ordered InP0.6As0.4(100) (C2, #5), 4.7 Å thin film
functional: r2SCAN
calculated electronic band gap: 0.00 eV
measured: InP0.6As0.4 (alloy, F-43m): band gap 0.93 eV (film, 4 K, photoluminescence)

Sc2SbSe(11-20) (P-6m2, #187), 5.9 Å thin film
functional: r2SCAN
workfunction: 3.91 eV

Sc6Si2GeBr6 (C2/m)
functional: rev-vdW-DF2
ΔEf: -1.48 eV per atom

Cs2SiH6 (Fm-3m, #225)
functional: PBEsol
ΔEf: -0.26 eV per atom

La3Zn2(001) (I4/mmm, #139), 9.5 Å thin film
functional: r2SCAN+SOC
workfunction: 2.78 eV

Au2Cu, (001) slab, around 11 Å in thickness
functional: HISS
calculated electronic band gap: 0.00 eV

ScGaAl2N4 (Cmmm), neutral Sc vacancy, 32-atom cell, from the pure elements
functional: PET-OMat-S (machine-learned potential)
E_form: 7.82 eV

CaLa2ThN4 (I4/mmm)
functional: r2SCAN
calculated electronic band gap: 0.51 eV

Te₄O₉ (R3̄, no. 148), Au replacing Te (6-fold site), 1 of 8 replaced
functional: MS2
total magnetization of the cell: 1 Bohr magnetons
largest atomic spin magnetic moment: 0.080 Bohr magnetons

PtAl3(110) (Pnma, #62), 7.6 Å thin film
functional: r2SCAN+rVV10
specific surface energy: 1.44 J/m²

Pd9CuBi2 (P4/mmm, #123), neutral missing bismuth atom (VBi), 24-atom simulation cell, with respect to the elemental phases
functional: MACE-MPA-0 (machine-learned potential)
E_form: 2.42 eV

CaAuZn2Ge (I4mm), neutral Ge-on-Au antisite, 25-atom cell
functional: rev-vdW-DF2
density of states N(E) averaged over approximately EF ± 0.4 eV: 0.313 states/eV per atom

In4AlAs4Sb (Cm)
functional: HSE06
calculated electronic band gap: 0.51 eV

AuAgTe4 (P2/c, #13), neutral missing tellurium atom (VTe) (4-fold site), 24-atom simulation cell, with respect to the elemental phases
functional: PBEsol+D3(BJ)
remark: doubtful: it includes the strain energy of another functional's geometry
E_form: 1.74 eV

V4Pd4AgAu3 (C2, #5)
functional: PBEsol
remark: doubtful
theoretical density: 12.56 g/cm3
mean NN distance: 2.694 Å
length of lattice vector a: 9.126 Å
lattice parameter b: 8.241 Å
unit cell dimension c: 4.747 Å
interaxial angle β in the conventional cell: 100.4 deg

Pb5SnSe3Te3 (Cm), neutral Sn-on-Te antisite (site 1 of 3), 36-atom cell
functional: HSE06
calculated E_LUMO − E_HOMO: 0.000 eV

Zr3Ni4Bi2Sb2 (Fmm2, #42), substitutional vanadium on the zirconium site (site 2 of 2), substitution level 1/9
functional: HSE06
remark: doubtful: it includes the strain energy of another functional's geometry
substitution energy E_sub: 1.92 eV

YAuSi (P63/mmc, #194), neutral missing yttrium atom (VY), 24-atom simulation cell, with respect to the elemental phases
functional: OFR2
remark: doubtful: it includes the strain energy of another functional's geometry
E_form: 4.22 eV

Lu3AlO6 (R-3, #148), neutral antisite aluminum on the lutetium sublattice (AlLu), 40-atom simulation cell, with respect to the elemental phases
functional: r2SCAN
remark: doubtful
E_form: 2.84 eV

SrAuAs (I41md, #109)
functional: HSE06
density of states N(E) averaged over approximately EF ± 0.2 eV: 0.104 states/eV per atom

V2FePt6 (P-62m), (10-10) surface, 19.1 Å film
functional: PBEsol
remark: not the ground state; doubtful: the cells may be in different spin or electronic states, so their differences needn't come from the stated change
density of states N(E) averaged over approximately EF ± 0.2 eV: 0.830 states/eV per atom
electron spin polarization in an energy window around EF: -11.80 %
largest atomic spin magnetic moment: 3.029 Bohr magnetons

Ca3Zn2Ge4 (C2/m, #12)
functional: optB88-vdW
remark: doubtful: it includes the strain energy of another functional's geometry
ΔEf: -0.50 eV per atom

BaTiO3 (C2221), Li substituting for Ti (site 1 of 2), 1 in 6
functional: PBEsol
substitution energy E_sub: 9.58 eV

Y2SbO2 (Fmmm, #69)
functional: PBEsol
remark: doubtful: it relaxed to a cell whose proportions differ from the given one's by over 8%
mean atomic volume: 19.1 Å³ per atom